Simulation summary

Experimentally, Cu (Fm-3m) at ambient pressure has a = 3.615 Å (diffraction). Experimentally, Cu (fcc, Fm-3m) at ambient pressure has a density of 8.94 g/cm³. According to DFT (PBEsol), Cu [Fm-3m] (at 8 GPa) has a lattice parameter along the a axis of 3.515 Å, a density ρ of 9.716 g/cc, an average nearest-neighbour interatomic distance of 2.486 Å, a minimum distance from Cu to its nearest neighbors of 2.486 Å and a distance from copper to the furthest atom in its first coordination sphere of 2.486 Å.

At the DFT-LDA level, LiAsF6 [R-3] (-1% uniaxial strain along [11-20]) shows a calculated E_g^dir of 4.846 eV.

According to PET-MAD-S 1.6+D3(BJ) (machine-learned potential), cubic double perovskite Sr2AlSbO6 has a mean atomic volume of 11.6 Å³ per atom.

According to DFT (PBEsol), IrPtCo2Cu2 [P3m1] (+1.5% uniaxial strain along [0001]) has a mean ε_trans of -0.284 %.

According to DFT (PBE), La4N2O3 [#187] (under 3 GPa pressure) has a lattice parameter along the a axis of 7.258 Å, a c of 3.533 Å, a density ρ of 6.508 g/cc, an average nearest-neighbour interatomic distance of 2.431 Å, a minimum distance from N to its nearest neighbors of 2.690 Å and a distance from nitrogen to the furthest atom in its first coordination sphere of 2.792 Å.

When GeO2 (P42/mnm) is measured, the formation enthalpy is -580.2 kJ/mol (crII, 298.15 K). According to revPBE, rutile germanium dioxide (remark: doubtful: it includes the strain energy of another functional's geometry) has a ΔH_f of -1.42 eV per atom.

According to optB88-vdW, HfTiN (hafnium titanium nitride) [#65] has a mean atomic volume of 14.0 Å³ per atom.

At the r2SCAN meta-GGA level, B2NP [#8] (remark: doubtful: it includes the strain energy of another functional's geometry) shows a ΔH_f of -0.35 eV per atom.

According to r²SCAN+D3(BJ), stishovite (silica) (remark: doubtful: it includes the strain energy of another functional's geometry) has an energy difference ΔE with respect to the Cc phase of 74.87 meV per atom.

According to rVV10, PdPbBi intermetallic [#107] (remark: doubtful: it includes the strain energy of another functional's geometry) has a ΔH_f of -0.16 eV per atom.

In the lab, YTe (Fm-3m) shows a bulk modulus of 67 GPa (powder, high-pressure energy-dispersive XRD). According to DFT-LDA, rock-salt yttrium monotelluride [#225] has a bulk modulus B_0 of 75 GPa.

According to DFT (PBEsol), cubic perovskite lead titanate has a harmonic average of the effective mass of holes over crystal directions of 0.416 m_0.